DFT results

a hybrid's calculation of manganese's light (HSE06 ΔSCF on r²SCAN+U's structure, scaled to measurement) predicts that WCa3O6 (P2_1/c, #14) has an energy of Mn²⁺'s emission of 1.79 eV.
a hybrid's calculation of manganese's light (HSE06 ΔSCF on r²SCAN+U's structure, scaled to measurement) gives SnZnPb3Ge4O14 (P1, #1) an energy of Mn²⁺'s emission of 1.73 eV.
a hybrid's calculation of manganese's light (HSE06 ΔSCF on r²SCAN+U's structure, scaled to measurement) gives ZnCdSrF6 (Cmc2_1, #36) (ion: Mn2+) an energy of Mn²⁺'s emission of 2.24 eV.
a hybrid's calculation of manganese's light (HSE06 ΔSCF on r²SCAN+U's structure, scaled to measurement) gives KCdPO4 (P63) an energy of Mn²⁺'s emission of 2.19 eV.
a hybrid's calculation of manganese's light (HSE06 ΔSCF on r²SCAN+U's structure, scaled to measurement) predicts that Zn2TlKF6 (Fm-3m, #225) has an energy of Mn²⁺'s emission of 2.20 eV.
a hybrid's calculation of manganese's light (HSE06 ΔSCF on r²SCAN+U's structure, scaled to measurement) predicts that double perovskite ZnCa2TeO6 has an energy of Mn²⁺'s emission of 1.89 eV.
a hybrid's calculation of manganese's light (HSE06 ΔSCF on r²SCAN+U's structure, scaled to measurement) predicts that CdP2O6 (I-4, #82) has an energy of Mn²⁺'s emission of 2.48 eV.
a hybrid's calculation of manganese's light (HSE06 ΔSCF on r²SCAN+U's structure, scaled to measurement) gives rutile ZnF2 (P4_2/mnm, #136) an energy of Mn²⁺'s emission of 2.18 eV.